In experiments on PdAs2 (Pa-3), the volume is 17.87 Å³/atom (diffraction). r²SCAN predicts that the palladium arsenide PdAs2 (C2/c) has a cell volume per atom of 20 Å3/atom.

HSE gives BeZn3S2Se2 (Cmm2) a calculated smallest direct gap of 3.253 eV.

r²SCAN gives the cesium gold carbide CsAuC2 (P4_2/mmc) an effective mass of electrons of 0.36 m_e.

HSE06+D3 gives CaClI (C2/m) a cell volume per atom of 36 Å3/atom.